CdHfCl₆ in P3̄1c by HSE -> calculated E_gap 5.06 eV
FeGe in C2/m by HSE -> calculated E_gap 0.00 eV [measured: FeGe (hexagonal kagome (CoSn type), P6/mmm): band gap = 0 eV (metallic, no gap)]
Eu2TmTaO6 in C2/m by HSE (remark: 4f levels left out) -> calculated E_gap 1.95 eV
Nd₂MgRuO₆ in P2₁/c by HSE (remark: 4f levels left out) -> calculated E_gap 1.85 eV
RbAg(SO₄)₂ in C2/m by HSE -> calculated E_gap 1.71 eV
Ra₂MgAs₂ in Ibam by HSE -> calculated E_gap 1.31 eV
Li(NH3)2Br in C2/c by HSE -> calculated E_gap 5.47 eV
LaYSe₂ in P4/mmm by r2SCAN+rVV10 -> calculated E_gap 0.00 eV
Cd₂TeS in I4̄2d by GW (G0W0 from r2SCAN) -> calculated E_gap 1.84 eV
Na₃I₂Br in Immm by r2SCAN+rVV10 -> calculated E_gap 4.34 eV
Tl5LaCl8 in I-4 by HSE -> calculated E_gap 4.29 eV
In₇AlP₈ in F4̄3m by GW (G0W0 from r2SCAN) -> calculated E_gap 1.75 eV
CdH₂Cl₂ in C2/m by HSE -> calculated E_gap 5.51 eV
CrTi₃Sn₂(PO₄)₆ in R3 by HSE -> calculated E_gap 1.24 eV
CsK₄Ag₃F₁₂ in Im3̄ by HSE -> calculated E_gap 0.00 eV
Ho₅Zr₃Ni₁₆As₁₂ in P6̄2m by r²SCAN (remark: 4f levels left out) -> calculated E_gap 0.00 eV
LaHoPdSe₃ in P2₁/m by HSE (remark: 4f levels left out) -> calculated E_gap 0.46 eV
PtC₁₀N₂H₁₀Cl₄ in C2/m by HSE -> calculated E_gap 2.01 eV
RbNa3Zn2Sn2 in Pm by r²SCAN -> calculated E_gap 0.09 eV
CH5FO4PSc in P212121 by HSE -> calculated E_gap 7.02 eV
C14H9Cl3N2OS in P-1 by HSE -> calculated E_gap 4.06 eV
KEu₂MoO₆ in C2/m by HSE -> calculated E_gap 0.09 eV
C₇H₄FO₅PZn₂ in P2₁/c by HSE -> calculated E_gap 4.67 eV
K₂HgReCl₈ in P2/m by HSE -> calculated E_gap 2.80 eV
SrCoN₃ in C2/m by HSE -> calculated E_gap 1.90 eV
NaMn₅Se₈ in Cm by HSE -> calculated E_gap 0.00 eV
Ra2FeSbO6 in Fm-3m by HSE -> calculated E_gap 3.20 eV
PbGaNbO₅ in C2/c by r²SCAN -> calculated E_gap 2.67 eV
C₁₂H₁₄Cl₂O₄ in C2/c by HSE -> calculated E_gap 2.47 eV
FrSr₂Ta₃O₁₀ in P4/mmm by HSE -> calculated E_gap 3.46 eV
SrUSn₂S₆ in R3 by HSE -> calculated E_gap 1.31 eV
Sc₄OsHg₃ in P4/mmm by r²SCAN -> calculated E_gap 0.00 eV